Calculated properties

HSEsol run on Ba1 K2 Si4 (Ima2) finished: calculated E_g = 1.7 eV
SCAN run on ScAlN2 (Cm) finished: calculated E_g = 3.6 eV
HSE06@PBE run on O6 Sn1 Sr2 Zr1 (P4/m), biaxially strained by -1% in the (110) plane finished: calculated E_g = 5.3 eV
GW (G0W0@PBE) run on Nowotny–Juza lithium zinc phosphide, uniaxially strained by +0.5% along [001] finished: calculated E_g = 1.8 eV; vs experimental value: unstrained LiZnP (F-43m): band gap 2.04 eV (direct)
GFN1-xTB (tight binding) run on Mo1 Se4 W1 (Pmmn), +1% biaxial strain in (010), no Poisson relaxation finished: calculated E_g = 1.2 eV; vs experimental value: Mo0.5W0.5Se2 (monolayer, P63/mmc): optical gap 1.57 eV (monolayer, 300 K, photoluminescence)
HSE06@PBE run on Ge1 Hf3 O8 (Cmmm), under 3 GPa finished: calculated E_g = 2.9 eV
DFT-HSE06 run on Cd2 Ge1 Li4 S8 Sn1 (Pm), under 0.5 GPa finished: calculated E_g = 3.3 eV
DFT-PBEsol run on Al2 Cu1 Ir1 (P4/mmm), same cell size and shape as CoCuAl₂ finished: calculated E_g = 0.0 eV
DFT-PBE run on wurtzite CdSe (P63mc) finished: calculated E_g = 0.5 eV; vs experimental value: band gap 1.74 eV (hexagonal)
DFT-PBE run on Ce1 O1 Se1 (F4̄3m) finished: calculated E_g = 0.0 eV
DFT-PBE run on silver bismuth diselenide (AgBiSe₂) (R3̄m) finished: calculated E_g = 0.9 eV; vs experimental value: AgBiSe2 (P-3m1): band gap 0.6 eV (at an unstated temperature)
PBE+D3(BJ) run on Nb2 S1 Se1 Te2 (P3m1) finished: calculated E_g = 0.0 eV